HfTa2Mo3C6 in Pm by PET-OMat-S (machine-learned potential) => V/N 11 Å³/atom
PtSi2C2Sn in Imm2 by CHGNet 0.3.0 (machine-learned potential) => V/N 15 Å³/atom
zeta-Fe2N-type CV₂ by PBE => V/N 11 Å³/atom; vs measured: volume = 10.99 Å³/atom (diffraction)
Ti2GeO6 in C2 by r²SCAN => V/N 16 Å³/atom
Ba in Im-3m by PBEsol (remark: doubtful) => V/N 58 Å³/atom; vs measured: volume = 62.50 Å³/atom (5 K, diffraction)
AlAsO₄ in I4̄, no. 82 by MACE-MPA-0+D3(BJ) (machine-learned potential) => V/N 17 Å³/atom; vs measured: AlAsO4 (P3121): volume = 13.63 Å³/atom (293 K, diffraction)
BiCuOTe in P4/nmm, no. 129 by PBE => V/N 20 Å³/atom
RuC2 in Pmmn by PET-MAD-S 1.6 (machine-learned potential) => V/N 9 Å³/atom
AsIn₄P₃ in Amm2, no. 38 by vdW-DF-cx => V/N 27 Å³/atom
CdI2-type HfSe₂ by PBE+D3(BJ) => V/N 24 Å³/atom
m-HfO₂ by MACE-MPA-0+D3(BJ) (machine-learned potential) => V/N 12 Å³/atom; vs measured: volume = 11.53 Å³/atom (diffraction)
Mn2CoZnF8 in P2/m by PBE => V/N 13 Å³/atom
MoReS₄ in Pm, no. 6 by PBE+D3(BJ) => V/N 17 Å³/atom
Cd4TeS3 in Pm-3m by PET-OMat-S (machine-learned potential) => V/N 23 Å³/atom
cubic ZrO2 in Fm-3m by r2SCAN+rVV10 => V/N 11 Å³/atom; vs measured: volume = 10.99 Å³/atom (diffraction)
AlIn2Ga2P3As2 in Cm by PET-OMat-S (machine-learned potential) => V/N 24 Å³/atom
Ga2Sc3N5 in C2/m by PET-MAD-S 1.6 (machine-learned potential) => V/N 11 Å³/atom
cubic BaO₃Zr in Pm3̄m, no. 221 by LDA => V/N 14 Å³/atom; vs measured: volume = 14.73 Å³/atom (diffraction)
AsPTa₂ in Imm2, no. 44 by PET-OMAD-S (machine-learned potential) => V/N 16 Å³/atom
CoAlO3 in R-3 by PET-OMAD-S (machine-learned potential) => V/N 8 Å³/atom
Zn5Se3Te2 in Imm2 by PBEsol => V/N 25 Å³/atom
epsilon-Ti2N in P42/mnm by PBE => V/N 12 Å³/atom; vs measured: volume = 12.37 Å³/atom (diffraction)
La₃LuO₆ in Cm, no. 8 by LDA => V/N 15 Å³/atom
fcc Pd by revPBE => V/N 16 Å³/atom; vs measured: volume = 14.75 Å³/atom (diffraction)
Al₂As₂B₃P₃ in Cm, no. 8 by PBEsol => V/N 16 Å³/atom
GdAgS2 in R3m by PBE => V/N 27 Å³/atom; vs measured: GdAgS2 (P21): volume = 22.65 Å³/atom (diffraction)
In₂P₃Tl in P3m1, no. 156 by PBEsol => V/N 26 Å³/atom
Al₄As₃P in Pm, no. 6 by RPBE => V/N 23 Å³/atom
IrRhNiAl3 in P4mm by MACE-MPA-0 (machine-learned potential) => V/N 13 Å³/atom
LN-type O₃SnZn by r²SCAN => V/N 11 Å³/atom
CrNi₂S₄ in Fd3̄m, no. 227 by PBE => V/N 15 Å³/atom
B-O₅Ta₂ in C2/c, no. 15 by PET-OMAD-S (machine-learned potential) => V/N 12 Å³/atom; vs measured: O5Ta2 (Pmmm): volume = 12.73 Å³/atom (diffraction)